Simulation summary

## Ta3NdO9 (space group P2_1/m)
r2SCAN results
volume: 13 Å³ per atom
experimental value: volume 12.79 Å³/atom (diffraction)

## HgCd2S3 (space group Imm2)
r2SCAN results
volume: 26 Å³ per atom

## Sn2ZnNa6 (space group C2/m)
r2SCAN results
volume: 28 Å³ per atom
experimental value: volume 28.26 Å³/atom (293 K, diffraction)

## GaVTiN (space group P6_3mc)
PBEsol results
volume: 12 Å³ per atom

## GaZn2O2N (space group Cmc2_1)
r2SCAN results
volume: 12 Å³ per atom

## ZnO (zinc oxide)
PBEsol results
volume: 12 Å³ per atom
experimental value: volume 11.90 Å³/atom (293 K, diffraction)

## Mo2CuO7 (space group P2/c)
r2SCAN+U results
volume: 15 Å³ per atom

## Pd2Te (space group Cmc2_1)
r2SCAN results
volume: 19 Å³ per atom

## Au2Ag3Ba3 (space group P-62m)
r2SCAN results
volume: 32 Å³ per atom

## BaGa2SiSe6 (space group P1)
HSEsol results
volume: 26 Å³ per atom

## Pt3S4 (space group R-3m)
optB86b-vdW results
volume: 18 Å³ per atom

## TlTaSe3 (space group Pnma)
HSE06+D3 results
volume: 24 Å³ per atom

## Mg3P2 (space group Ia-3)
r2SCAN+rVV10 results
volume: 22 Å³ per atom
experimental value: volume 21.65 Å³/atom (diffraction)

## Bi3O2S3 (space group C2/m)
r2SCAN results
volume: 21 Å³ per atom
experimental value: Bi3O2S3 (I4/mmm): volume 20.31 Å³/atom (diffraction)

## Sr3AsP (space group P2_1/c)
r2SCAN results
volume: 32 Å³ per atom

## CuGaGeS4 (space group I-4)
r2SCAN results
volume: 20 Å³ per atom

## InSc2S (space group R-3m)
r2SCAN+rVV10 results
volume: 21 Å³ per atom

## La4Sb2I3 (space group P-3m1)
r2SCAN+rVV10 results
volume: 37 Å³ per atom

## PbMg2GeP4 (space group I-4)
r2SCAN results
volume: 24 Å³ per atom

## Bi (space group Im-3m)
r2SCAN+rVV10 results
volume: 31 Å³ per atom
experimental value: Bi (R-3m): volume 35.38 Å³/atom (diffraction)

## Al3Si (space group Pm-3m)
r2SCAN+rVV10 results
volume: 15 Å³ per atom

## Zn3Cu6As4S12 (space group P1)
r2SCAN+rVV10 results
volume: 19 Å³ per atom

## MgCa3Te4 (space group Cmmm)
HSEsol results
volume: 30 Å³ per atom

## Sc3Ge2S (space group Immm)
r2SCAN results
volume: 20 Å³ per atom

## In4Ca (space group C2/m)
r2SCAN+rVV10 results
volume: 27 Å³ per atom

## Pb3GeTe4 (space group P4/mmm)
r2SCAN+rVV10 results
volume: 33 Å³ per atom

## TaCu2AgTe4 (space group I-42m), spin-unpolarized
r2SCAN+rVV10 results
volume: 28 Å³ per atom

## ScMoO4 (space group P-1)
r2SCAN results
volume: 11 Å³ per atom

## GaZn7Ca2 (space group Amm2)
r2SCAN results
volume: 19 Å³ per atom

## MgZrO3 (magnesium zirconate) (space group R-3)
r2SCAN results
volume: 12 Å³ per atom

## MoB3 (molybdenum triboride) (space group R-3m)
r2SCAN results
volume: 9 Å³ per atom

## Zn2GeO4 (zinc germanate) (space group Imma)
HSE06 results
volume: 10 Å³ per atom
experimental value: Zn2GeO4 (R-3): volume 13.41 Å³/atom (diffraction)